Computed values

Within GGA-PBE, the (010) surface plane of TaNbW2O8 (space group Cmmm, no. 65) (thickness t = 7.0 Å) is found to have a workfunction of 5.0 eV.
Within r²SCAN, the (010) surface of FeB4 (space group Pnnm) (10.5 Å film) is found to have a workfunction of 5.9 eV.
Within r²SCAN, a 2D slab of 2H-TaS2 (space group P63/mmc, no. 194) (1 monolayer) is found to have a workfunction of 6.0 eV. Measurements on TaS2 (P63/mmc) find a work function of 5.6 eV.
A 2D slab of HfSnS2Se2 (space group Pm, no. 6) (1 monolayer) was studied in rev-vdW-DF2 (remark: doubtful), where its workfunction equals 6.0 eV.
Within GGA-PBE, the (110) surface plane of NbP (space group I41md, no. 109) (thickness t = 5.9 Å) is found to have a workfunction of 4.0 eV.
The (010) surface plane of B3AlP2As2 (space group Cm, no. 8) (thickness t = 5.1 Å) was studied in HSE06+D3(BJ) (remark: doubtful: the step to a band edge, which was taken from another method's bands, may not hold here), where its workfunction equals 5.5 eV.
Within GGA-PBE, the (11-20) surface plane of SrAlGe (space group P-6m2, no. 187) (thickness t = 8.7 Å) is found to have a workfunction of 3.7 eV.
The (110) surface plane of β-LiPb (space group Pm-3m, no. 221) (thickness t = 12.4 Å) was studied in PBE+D3, where its workfunction equals 3.7 eV.
Within optB88-vdW, the (100) surface plane of SrCu2Ge2 (space group I4/mmm, no. 139) (thickness t = 4.2 Å) is found to have a workfunction of 3.8 eV.
Within GGA-PBEsol, the (11-20) surface plane of HfZrRu2Sb2 (space group R3m, no. 160) (thickness t = 8.8 Å) is found to have a workfunction of 4.1 eV.
Within LDA, the (001) surface plane of HfZr2N3 (space group I4/mmm, no. 139) (thickness t = 13.7 Å) is found to have a workfunction of 2.6 eV.
The (110) surface of PtNi4Al5 (space group P4/mmm) (4.1 Å film) was studied in r²SCAN, where its workfunction equals 4.9 eV.
The (100) surface plane of Ti4CN (space group Cmmm, no. 65) (thickness t = 3.5 Å) was studied in GGA-PBEsol, where its workfunction equals 3.3 eV.
Within rev-vdW-DF2, the (110) surface plane of WGeSi (space group I4mm, no. 107) (thickness t = 6.9 Å) is found to have a workfunction of 4.5 eV.
Within HSE, the (010) surface plane of MgCdZn2O4 (space group Amm2, no. 38) (thickness t = 3.9 Å) (remark: doubtful) is found to have a workfunction of 5.8 eV.
Within GGA-PBEsol, the (110) surface plane of FeNiP4 (space group P2/m, no. 10) (thickness t = 5.0 Å) (remark: doubtful) is found to have a workfunction of 4.7 eV.
Within GGA-PBE, the (11-20) surface of RhCu (space group P-6m2) (6.7 Å film) is found to have a workfunction of 4.6 eV.
The (11-20) surface plane of CuBi (space group P63/mmc, no. 194) (thickness t = 8.7 Å) was studied in GGA-PBEsol, where its workfunction equals 4.3 eV.
The (111) surface plane of fcc Zr (thickness t = 5.1 Å) was studied in GGA-PBE, where its workfunction equals 4.1 eV. Experiment gives Zr (P63/mmc) a work function of 4 eV.
Within GGA-PBE, the (001) surface plane of CdO (space group Fm-3m, no. 225) (thickness t = 12.0 Å) (remark: doubtful) is found to have a workfunction of 4.9 eV.
Within vdW-DF, the (101) surface of Ir2ZnB2 (space group I4/mmm) (5.8 Å film) is found to have a workfunction of 4.1 eV.
The neutral Vac_Te defect (next to 2 Sn and 1 Zr) in a sheet of ZrSnTe4 (36-atom host supercell) was studied in GGA-PBE, where its workfunction equals 5.1 eV.
Within GGA-PBEsol, the (001) surface plane of TaNb2C3 (space group I4/mmm, no. 139) (thickness t = 20.2 Å) is found to have a workfunction of 3.8 eV.
The (110) surface plane of W (space group Im-3m, no. 229) (thickness t = 13.5 Å) was studied in GGA-PBEsol, where its workfunction equals 4.9 eV. Experimentally, it has a work function of 5.25 eV ((110) face, clean surface before Cs exposure).
The (10-11) surface of Ga3Ge2 (space group R-3m) (5.3 Å film) was studied in GGA-PBE, where its workfunction equals 4.0 eV.
Within GGA-PBE, the (001) surface of FeTi2S2Se2 (space group C2/m) (5.2 Å film) (remark: doubtful) is found to have a workfunction of 4.9 eV.
Within GGA-PBEsol, the (10-10) surface plane of AlCu (space group R-3m, no. 166) (thickness t = 4.0 Å) is found to have a workfunction of 4.3 eV.
Within GGA-PBE, a (0001) film of Ti (about 14 Å thick, with Ag for the outermost Ti) is found to have a workfunction of 3.7 eV.
Within optB88-vdW, the (11-20) surface plane of CSi3 (space group P3m1, no. 156) (thickness t = 5.1 Å) is found to have a workfunction of 5.1 eV.
Within rVV10, the (001) surface plane of C49 TiSi2 (space group Cmcm, no. 63) (thickness t = 3.6 Å) is found to have a workfunction of 4.5 eV. Experimentally, TiSi2 (Fddd) has a work function of 4.1 eV.
Within r²SCAN, the (001) surface of FeMoSi2 (space group P21) (4.7 Å film) (remark: doubtful) is found to have a workfunction of 3.9 eV.
Within rev-vdW-DF2, the (001) surface of PdSe2 (space group Pa-3) (9.4 Å film) is found to have a workfunction of 5.0 eV. Experimentally, PdSe2 (puckered pentagonal layered, Pbca) has a work function of 4.88 eV (film, 20 layers, Kelvin probe force microscopy).